crystal & space group & system & functional & remark & result & observed \\
\hline
calcium gold silicide (CaAu2Si) & R-3m & on the lattice of CaCu2Si & hybrid DFT (HSE06) & - & calculated energy gap 0.00 eV & - \\
Nb5TaAs2P4 & Imm2 & - & PET-OMAD-S (machine-learned potential) & - & Voigt–Reuss–Hill shear modulus 89.08 GPa; E_VRH 228.2 GPa; ν_VRH 0.281; polycrystalline longitudinal sound velocity 6.083 km s⁻¹; isotropic aggregate VS 3.358 km s⁻¹; Debye temperature from elastic wave velocities 441.2 K & - \\
cadmium phosphide (CdP2) & Pna2_1 & - & DFT (r2SCAN) & without LO-TO splitting & highest optical phonon frequency at Γ 464 1/cm & CdP2 (P43212): highest zone-centre phonon 465.7 cm⁻¹ (single crystal, infrared reflectance) \\
YCu2Al3 intermetallic & P6/mmm & - & WC & - & DOS within ~0.2 eV of EF 0.263 states/eV per atom & - \\
scheelite WSrO4 & I4_1/a & - & rSCAN & doubtful: it includes the strain energy of another functional's geometry & formation energy from the elements -2.90 eV/atom & formation enthalpy -393 kcal/mol (298 K) \\
Zr2TaCN & C2 & - & hybrid DFT (HSE06) & - & V/N 13.9 Å3/atom & - \\
Ag2CuSn intermetallic & Imm2 & - & DFT (PBEsol) & - & Drude plasma frequency for light polarized along c 5.582 eV; direction-averaged ρλ 12.38 10⁻¹⁶ Ω m²; in-plane ρ0 × λ (⊥ c) 11.02 10⁻¹⁶ Ω m²; ρλ along the c-axis 16.40 10⁻¹⁶ Ω m²; ν_VRH 0.392; polycrystalline longitudinal sound velocity 3.776 km s⁻¹ & - \\
K2PbSTe & P21/m & - & DFT (PBEsol) & - & V/N 38.0 Å3/atom & - \\